Relaxed structures from a DFT study of interstitial Co in AlSb (F-43m)

They can include metastable forms and reference structures, such as a clean host or a free molecule. Learned potentials proposed many of the starting structures, and made any amorphous part.

A periodic cell (Al27CoSb27, net moment 1 μB), relaxed in DD-RSH-CAM with forces of up to 0.21 eV/Å left:
55
Lattice="9.2372 0 -9.2372 0 9.2372 -9.2372 9.2372 9.2372 0" pbc="T T T"
Al 18.463 18.466 -18.466
Sb 10.767 10.768 -16.924
Sb 13.848 13.868 -16.933
Sb 16.925 16.931 -16.927
Al 9.239 6.165 -15.389
Al 12.312 9.235 -15.379
Al 9.235 12.313 -15.393
Sb 16.934 13.865 -13.853
Sb 10.768 7.708 -13.84
Sb 7.691 10.787 -13.849
Sb 13.845 10.796 -13.846
Sb 10.76 13.868 -13.84
Co 13.851 13.982 -13.834
Sb 13.844 16.962 -13.846
Al 6.18 6.188 -12.273
Al 12.302 6.155 -12.306
Al 15.376 9.232 -12.314
Al 9.235 9.255 -12.312
Al 12.297 12.307 -12.294
Al 18.458 12.311 -12.298
Sb 10.759 4.623 -10.761
Sb 7.701 7.737 -10.754
Sb 13.835 7.707 -10.771
Sb 4.606 10.787 -10.763
Sb 16.921 10.767 -10.77
Sb 7.687 13.859 -10.766
Sb 13.84 13.867 -10.752
Sb 10.765 16.931 -10.765
Sb 10.751 10.783 -10.749
Al 6.157 3.074 -9.231
Al 12.296 3.075 -9.221
Al 3.066 6.167 -9.211
Al 9.227 6.165 -9.227
Al 15.385 6.166 -9.242
Al 6.142 9.256 -9.219
Al 12.311 9.255 -9.233
Al 9.228 12.314 -9.226
Sb 7.695 4.624 -7.693
Sb 4.617 7.709 -7.684
Sb 10.749 7.74 -7.702
Sb 7.706 10.783 -7.702
Sb 13.85 10.786 -7.689
Sb 10.766 13.859 -7.686
Al 6.159 0.007 -6.157
Al 6.15 6.155 -6.15
Al 12.273 6.19 -6.182
Al 6.154 12.306 -6.161
Al 3.069 3.083 -6.147
Al 9.219 9.255 -6.141
Sb 4.608 4.624 -4.608
Sb 7.684 7.706 -4.615
Sb 10.765 10.786 -4.604
Al 3.058 0.008 -3.057
Al 6.148 3.084 -3.07
Al 9.213 6.165 -3.066
